DFT results

Within PBEsol, LaNi2In (space group Pmma) is found to have a volume of 19 Å^3/atom.
Within PBEsol, cubic ZnGa2Se4 (space group No. 227) is found to have a volume of 22 Å^3/atom.
Within PET-MAD-S 1.6 (machine-learned potential), AgAu5In4Sb4 (space group P-1) (at 3 GPa) is found to have a volume of 23 Å^3/atom.
Within PET-MAD-S 1.6 (machine-learned potential), tetragonal Nb8Ru (space group No. 139) (-1% uniaxial strain along [100]) is found to have a volume of 18 Å^3/atom.
Within SevenNet-0 (machine-learned potential), Au2Al2SeTe3 (space group C2) is found to have a volume of 30 Å^3/atom.
Within PBEsol, tetragonal Fe2PdB2 (space group No. 127) is found to have a volume of 9 Å^3/atom.
Within MACE-MPA-0 (machine-learned potential), Zr4Co4AlSn (space group C2/m) is found to have a volume of 17 Å^3/atom.
brookite TiO2 (space group No. 61) (-0.75% biaxial strain in the (001) plane) was studied in r2SCAN, where its volume equals 11 Å^3/atom. As measured, unstrained TiO2 (Pbca) has a volume of 10.72 Å³/atom (diffraction).
Within HSE06+D3(BJ), C5H5ClIAs (space group P21/m) (at 1 GPa) is found to have a volume of 15 Å^3/atom.
Ti3Co3GeSi2 (space group P-6) was studied in r2SCAN, where its volume equals 13 Å^3/atom.
PbFCl-type CaFCl (+2.4% biaxial strain in the (001) plane) was studied in HSE06, where its volume equals 18 Å^3/atom. In the lab, unstrained CaFCl (P4/nmm) shows a volume of 17.23 Å³/atom (diffraction).
monoclinic ZrPt2S4Te2 (space group No. 12) was studied in r2SCAN, where its volume equals 25 Å^3/atom.
Within HSE06+D3(BJ), monoclinic C2H6Cd (space group No. 14) is found to have a volume of 10 Å^3/atom. Experimentally, C2H6Cd (P21/c) has a volume of 11.16 Å³/atom (150 K, diffraction).
Within HSE06, YInRu2O7 (space group Imma) (remark: not the ground state) is found to have a volume of 11 Å^3/atom.
Within PBEsol, tetragonal TiFe2Cd (space group No. 123) (remark: doubtful) is found to have a volume of 14 Å^3/atom.
Within PBEsol, Cs2SnI6 double perovskite is found to have a volume of 43 Å^3/atom. As measured, Cs2SnI6 (Fm-3m) has a volume of 43.67 Å³/atom (293 K, diffraction).
Within PBEsol, orthorhombic HfSiO4 (space group No. 65) (-2.4% biaxial strain in the (010) plane) is found to have a volume of 10 Å^3/atom. In the lab, unstrained HfSiO4 (I41/amd) shows a volume of 10.73 Å³/atom (diffraction).
trigonal Ga4NP2As (space group No. 156) (P3m1 order with 40% unlike pairs) was studied in r2SCAN, where its volume equals 19 Å^3/atom.
cubic GaSb (space group No. 205) was studied in PBEsol, where its volume equals 26 Å^3/atom.
Within r2SCAN+rVV10, hexagonal CdSnSeTe (space group No. 186) is found to have a volume of 33 Å^3/atom.
tetragonal ordered Nb3Mo0.25W0.75 (space group No. 139) (-0.5% biaxial strain in the (001) plane) was studied in MACE-MPA-0 (machine-learned potential), where its volume equals 17 Å^3/atom.
monoclinic ZrO2 was studied in MACE-MPA-0+D3(BJ) (machine-learned potential), where its volume equals 12 Å^3/atom. In experiments on ZrO2 (P21/c), the volume is 11.73 Å³/atom (298 K, diffraction).
cubic ZrRhCuIn (space group No. 216) was studied in WC, where its volume equals 16 Å^3/atom.
monoclinic Al6AsP5 (space group No. 8) was studied in GFN1-xTB (tight binding), where its volume equals 21 Å^3/atom.